Computed values

DFT-LDA predicts that ordered Cd0.75Hg0.25Te (space group Cm) (-1% biaxial strain in the (100) plane) has a calculated smallest direct gap of 0.223 eV. In the lab, Cd0.75Hg0.25Te (alloy, F-43m) shows an optical gap of 1.03 eV (film, electrodeposited, annealed at 300 C, optical absorption).

DFT-LDA predicts that MoPAs (space group Cmc21) (+3.6% uniaxial strain along [100], other dimensions held) has a density of states within about 0.2 eV of the Fermi level of 0.218 states/eV per atom.

PBE+D3(BJ) gives Sn3S4Se2 (space group P-3m1) (P-3m1 order with 17% unlike pairs) a volume of 23 Å³ per atom.

revPBE predicts that Lu6AuHg (space group Pm-3) has a density of states within about 0.2 eV of the Fermi level of 1.127 states/eV per atom.

DFT (PBE) gives Zr3O (space group P6322) (+1.5% biaxial strain in the (10-10) plane, other dimensions held) (remark: doubtful: the average over energy may be far from the value at the Fermi level itself, and can even change the other way) a density of states within about 0.2 eV of the Fermi level of 0.738 states/eV per atom.

rVV10 gives Al2NP (space group P-6m2) a bulk modulus of 61 GPa.

DFT (PBEsol) predicts that Hg2SSe (space group P3m1) (+1.2% biaxial strain in the (0001) plane) has a lowest optical phonon at the zone centre (negative if imaginary) of 22.76 cm⁻¹.

PET-OMat-S (machine-learned potential) gives Ge (space group Ia-3) a volume of 22 Å³ per atom. When Ge (Fd-3m) is measured, the volume is 22.63 Å³/atom (diffraction).

HSE06@PBE gives NaLaHf2O6 (space group I-42m) a calculated smallest direct gap of 6.118 eV.

DFT (PBEsol) predicts that AgCu2AuSn2 (space group I4mm) (at 1.5 GPa) has a lattice constant a of 4.087 Å, a lattice constant c of 12.59 Å, a density of 10.57 g/cm³, a mean distance to the nearest neighbour of 2.659 Å, a shortest distance from Cu to its first shell of neighbours of 2.617 Å and a longest distance from Cu to its first shell of neighbours of 2.890 Å.

mBJ gives GaAl2As3 (space group Imm2) (-3.6% uniaxial strain along [100], other dimensions held) a calculated smallest direct gap of 2.115 eV.

DFT (PBEsol) predicts that In (space group R-3m) (remark: doubtful) has a density of states within about 0.4 eV of the Fermi level of 0.421 states/eV per atom.

hybrid DFT (HSE06) gives MgF2 (space group Pa-3) a calculated band gap of 9.3 eV. Experimentally, MgF2 (P42/mnm) has a band gap of 12.0 eV.

DFT (PBEsol) predicts that IrNiGeSi (space group Pmc21) (+3.6% uniaxial strain along [001]) (remark: doubtful) has an energy relative to the unstrained cell of 9.624 meV/atom.

revTPSS gives Heusler Ni2MnSn (space group Fm-3m) a net moment of 1.0 μB per atom. Experiment gives Ni2MnSn (Fm-3m) a saturation moment per atom of 1.02 μB.

DFT (PBE) predicts that ordered W0.5Mo0.5GeSi (space group Cmmm) has a longest distance from Mo to its first shell of neighbours of 2.740 Å.

MACE-MPA-0 (machine-learned potential) gives Rb2WTlF6 (space group Fm-3m) (remark: without LO-TO splitting) a top optical phonon of 480 cm⁻¹.

revPBE predicts that ordered PbHf0.5Ti0.5O3 (space group Pmm2) (remark: doubtful: it includes the strain energy of another functional's geometry) has an energy of formation of -2.3 eV per atom.

DFT-LDA gives MnSnN2 (space group P3m1) a net moment of 0.6 μB per atom.

PBE+D3(BJ) gives TaS2 (space group P63mc) (remark: doubtful) a density of states within about 0.4 eV of the Fermi level of 0.619 states/eV per atom.

DFT (r2SCAN) predicts that C15b MgCu4Sn has a volume of 14 Å³ per atom.

DFT (PBE) predicts that W3TlO9 (space group P6mm) has a volume of 14 Å³ per atom.

DFT (PBEsol) predicts that Cd2Sn2S3Se (space group Cm) (at 2 GPa) has a lattice constant a of 12.90 Å, a lattice constant b of 3.980 Å, a lattice constant c of 6.891 Å, a density of 6.081 g/cm³, a mean distance to the nearest neighbour of 2.716 Å and a shortest distance from Cd to its first shell of neighbours of 2.631 Å.

HSE06@PBE predicts that Sr2GaTaO6 (space group I4/m) has a calculated band gap of 6.0 eV.